ScLaSi (space group I4/mmm, No. 139), (100) face, film thickness 6.5 Å | WC | electronic DOS in a window of about ±0.2 eV centered on the Fermi energy 1.489 states/eV per atom
VWO4 (space group Cmmm, No. 65), (010) face, film thickness 6.9 Å | PBE | electronic DOS in a window of about ±0.2 eV centered on the Fermi energy 0.504 states/eV per atom | spin polarisation in the vicinity of the Fermi level 38.70 % | largest local magnetic moment (spin contribution) 1.715 μB
In2Au (space group Fm-3m, No. 225), (111) face, film thickness 7.5 Å | r2SCAN | electronic DOS in a window of about ±0.2 eV centered on the Fermi energy 0.422 states/eV per atom
InAgPdLi (space group F-43m, No. 216), (110) face, film thickness 6.8 Å | PBE | electronic DOS in a window of about ±0.2 eV centered on the Fermi energy 0.538 states/eV per atom
1T-titanium diselenide | optB88-vdW | electronic DOS in a window of about ±0.2 eV centered on the Fermi energy 0.306 states/eV per atom | average Fermi velocity 3.291 10⁵ m/s
AgCo (space group R-3m, No. 166), (11-20) face, film thickness 6.8 Å | PBE | electronic DOS in a window of about ±0.2 eV centered on the Fermi energy 1.077 states/eV per atom | spin polarisation in the vicinity of the Fermi level -68.99 % | largest local magnetic moment (spin contribution) 1.873 μB
rock-salt hafnium nitride (space group Fm-3m, No. 225), (001) face, film thickness 11.3 Å | optB88-vdW | electronic DOS in a window of about ±0.2 eV centered on the Fermi energy 0.318 states/eV per atom
CoRh (space group R-3m, No. 166), (10-10) face, film thickness 4.6 Å | PBE | electronic DOS in a window of about ±0.2 eV centered on the Fermi energy 1.445 states/eV per atom | spin polarisation in the vicinity of the Fermi level -33.98 % | largest local magnetic moment (spin contribution) 2.079 μB
Fe2SeTe (space group Pmmn, No. 59), (100) face, film thickness 5.8 Å | vdW-DF-cx | electronic DOS in a window of about ±0.2 eV centered on the Fermi energy 1.009 states/eV per atom | spin polarisation in the vicinity of the Fermi level -44.41 % | largest local magnetic moment (spin contribution) 1.680 μB
copper | PBEsol | electronic DOS in a window of about ±0.2 eV centered on the Fermi energy 0.290 states/eV per atom | average Fermi velocity 11.06 10⁵ m/s
ZnZr2 (space group I4/mmm, No. 139), (100) face, film thickness 6.6 Å | LDA | electronic DOS in a window of about ±0.2 eV centered on the Fermi energy 1.486 states/eV per atom
orthorhombic copper germanium selenide, (010) face, film thickness 17.8 Å | PBEsol (remark: doubtful) | electronic DOS in a window of about ±0.2 eV centered on the Fermi energy 0.165 states/eV per atom
tantalum nitride (space group P-62m, No. 189), (10-10) face, film thickness 12.0 Å | PBEsol | electronic DOS in a window of about ±0.2 eV centered on the Fermi energy 0.343 states/eV per atom
scandium monosulfide, (110)-oriented film, with a thickness of about 9 Å | rVV10 | electronic DOS in a window of about ±0.2 eV centered on the Fermi energy 0.758 states/eV per atom
hexagonal close-packed titanium, (11-20) face, film thickness 5.9 Å | LDA (remark: doubtful) | electronic DOS in a window of about ±0.2 eV centered on the Fermi energy 1.295 states/eV per atom
Fe (space group Fm-3m) | r2SCAN (remark: doubtful) | electronic DOS in a window of about ±0.2 eV centered on the Fermi energy 1.566 states/eV per atom | average Fermi velocity 3.830 10⁵ m/s
Fe2BaPAs (space group I4mm, No. 107), (100) face, film thickness 7.7 Å | PBE (remark: doubtful) | electronic DOS in a window of about ±0.2 eV centered on the Fermi energy 1.385 states/eV per atom
NiTaB2, (001)-oriented film, with a thickness of about 8 Å | PBEsol | electronic DOS in a window of about ±0.2 eV centered on the Fermi energy 0.547 states/eV per atom
NbTa3TiC5 (space group Imm2, No. 44) | LDA | electronic DOS in a window of about ±0.2 eV centered on the Fermi energy 0.313 states/eV per atom
TiSi (space group Cmmm), (100) surface, 10.9 Å film | PBEsol (remark: doubtful) | electronic DOS in a window of about ±0.2 eV centered on the Fermi energy 0.647 states/eV per atom
Pb2SnCGe2 (space group I-4m2, No. 119), (100) face, film thickness 6.2 Å | PBE | electronic DOS in a window of about ±0.2 eV centered on the Fermi energy 0.418 states/eV per atom
B33 ZrNi (space group Cmcm), (001) surface, 12.2 Å film | SCAN | electronic DOS in a window of about ±0.2 eV centered on the Fermi energy 0.734 states/eV per atom
NbTiCN (space group P4/mmm, No. 123) | PBEsol | electronic DOS in a window of about ±0.2 eV centered on the Fermi energy 0.376 states/eV per atom | average Fermi velocity 7.274 10⁵ m/s | shear modulus (VRH average) 204.0 GPa | Hill Young's modulus E_H 501.1 GPa | second-order elastic constant C11 567.5 GPa | second-order elastic constant C12 229.6 GPa [experiment: NbTiCN (alloy, Fm-3m): Young's modulus 460 GPa (sound velocity)]
CuIrGe2 (space group Pnnm, No. 58), (010) face, film thickness 9.8 Å | optB88-vdW | electronic DOS in a window of about ±0.2 eV centered on the Fermi energy 0.557 states/eV per atom